Measurements on unstrained SiO2 (P42/mnm) find an optical gap of 8.75 eV (single crystal, 290 K, optical absorption threshold). beta-cristobalite silicon dioxide (I-42d) (uniaxial ε_[110] = +2%, ε_⊥ = 0) was studied in mBEEF, where its calculated lowest direct bandgap equals 6.253 eV.

ZnMnLa6N2 (I4/mmm) (+1.2% (110) biaxial strain) was studied in MACE-MPA-0 (machine-learned potential), where its strain energy E_s equals 1.848 meV atom⁻¹ and its average in-plane stress (σ_xx + σ_yy)/2 (tensile > 0) equals 0.988 GPa.

Within PET-OMAD-S (machine-learned potential), AgIrRu2 (Pmmm) is found to have a ΔE_f of 0.37 eV per atom.

TiSnS4 (P3m1) (-1% biaxial strain in the (0001) plane) was studied in PET-OMat-S+D3(BJ) (machine-learned potential), where its strain energy E_s equals 2.115 meV atom⁻¹ and its average in-plane stress (σ_xx + σ_yy)/2 (tensile > 0) equals -1.661 GPa.

Mo5Ta (P2/m) (+2% [100] uniaxial strain) was studied in r²SCAN, where its calculated E_gap equals 0.00 eV.

BiCa2Br (R-3m) was studied in r²SCAN+D3(BJ) (remark: doubtful: it includes the strain energy of another functional's geometry), where its ΔE_f equals -1.57 eV per atom.

Within r²SCAN, GaInSTe2 (Cc) is found to have a crystallographic density D_x of 4.905 g/cc, a mean nearest-neighbour distance of 2.436 Å, an a-axis length of 12.62 Å, a unit-cell parameter b of 7.226 Å, a c of 8.168 Å and an angle between the a and c axes of the conventional cell of 120.9 deg.

AsNO (Cc) was studied in r²SCAN, where its mean distance between the arsenic site and the 4 closest atoms equals 1.751 Å.

Cu2B2SSe3 (C2) was studied in r²SCAN, where its average ε_∞ equals 8.607 and its isotropically averaged refractive index n(λ → ∞) equals 2.934.

Y6P3Te2S (C2/m) was studied in HSE06, where its DOS near E_F (about ±0.4 eV) equals 0.292 states/eV per atom and its enthalpy of mixing ΔH_mix from the R-3m end members Y2PTe and Y2PS equals 31.98 meV atom⁻¹.

IrFe5 (Cmmm) was studied in PBEsol, where its K_0 equals 206 GPa.

Within PET-MAD-S 1.6+D3(BJ) (machine-learned potential), GaInSTe (P-3m1) (-1% (0001) biaxial strain) is found to have an atomic volume of 27.6 Å³/atom.

Within r²SCAN, Cd3Al2Te6 (R3) (on the lattice of Zn3Al2Te6) is found to have a mean nearest-neighbour distance of 2.626 Å and a mean distance between the cadmium site and the 4 closest atoms of 2.747 Å.

AgLaMgSi2 (I-4m2) was studied in LDA, where its atomic volume equals 19.3 Å³/atom.

Within r²SCAN+SOC, RhZrHf2 (P4/mmm) (-0.8% [110] uniaxial strain) is found to have a calculated E_gap of 0.00 eV.

TiAsPS6 (R3) was studied in LDA, where its calculated E_gap equals 1.17 eV.

Within SCAN, LiKSe (P4/nmm) (pressurized to 4.5 GPa) is found to have a calculated E_gap of 3.78 eV.

IrRuSrSi2 (I-4m2) was studied in PET-OMat-S (machine-learned potential), where its atomic volume equals 18.2 Å³/atom.

Within r²SCAN+SOC, Sn2Cd3SeTe4 (I4mm) is found to have a ΔE_f of -0.37 eV per atom.

CdGe2ZnO4 (Pm) was studied in HSE06, where its average nearest-neighbor distance around Ge (CN = 3) equals 1.883 Å.

Gd3C (Immm) was studied in PET-OMat-S (machine-learned potential), where its lowest optical-branch frequency at the BZ center (negative for an imaginary mode) equals 80.58 cm^-1.

In3YSb2Se6 (Cm) was studied in PBEsol (remark: doubtful), where its average ε_∞ equals 20.19 and its isotropically averaged refractive index n(λ → ∞) equals 4.493.

CsRb2KS2 (P-4m2) was studied in r²SCAN (remark: without LO-TO splitting), where its top zone-centre optical mode equals 181 cm^-1.

As measured, unstrained Ta (Im-3m) has a plasma energy of 6.2 eV. tantalum metal (Ta) (Im-3m) (+2.25% shear deformation between [110] and [001]) was studied in LDA, where its DOS near E_F (about ±0.2 eV) equals 1.327 states/eV per atom, its ⟨v_F⟩ equals 6.163 10⁵ m/s, its orientationally averaged unscreened plasma frequency equals 9.402 eV, its orientationally averaged ρλ figure of merit equals 4.001 10⁻¹⁶ Ω m², its strain energy E_s equals 2.303 meV atom⁻¹ and its shearing stress (τ) equals 1.798 GPa.

In2AlRbI6 (R3) was studied in PBEsol, where its calculated E_gap equals 1.49 eV.

Within PET-OMat-S+D3(BJ) (machine-learned potential), Zn5Cd2MgSe8 (P3m1) is found to have a lowest optical-branch frequency at the BZ center (negative for an imaginary mode) of 19.22 cm^-1, a mean κ_lat (T = 300 K) of 4.344 W m-1 K-1, a κ_ph(300 K) perpendicular to the c axis of 4.917 W m-1 K-1, a lattice contribution to the c-axis thermal conductivity at 300 K of 3.199 W m-1 K-1 and a mean κ_lat of the monoisotopic crystal at T = 300 K of 4.471 W m-1 K-1.

Within PET-OMat-S (machine-learned potential), YSc3Cu4Si4 (C2/m) is found to have an atomic volume of 16.6 Å³/atom.

Within r²SCAN, In4BP5 (R3m) (lattice parameters set to Ga4BP5 values) is found to have a DOS near E_F (about ±0.2 eV) of 0.021 states/eV per atom.

Within PBEsol, SnMgLi2Se3S (P1) is found to have a static k value of 7.9.

B5Bi2As2Sb (R3m) (+2% biaxial strain in the (0001) plane, other dimensions held) was studied in PBEsol, where its strain energy E_s equals 10.89 meV atom⁻¹ and its average in-plane stress (σ_xx + σ_yy)/2 (tensile > 0) equals 4.889 GPa.

Within optB88-vdW, Sr2PBr (I41/amd) is found to have a K_0 of 35 GPa.

InKCs2Br3Cl (Pm) was studied in r²SCAN, where its ΔE_f equals -1.80 eV per atom.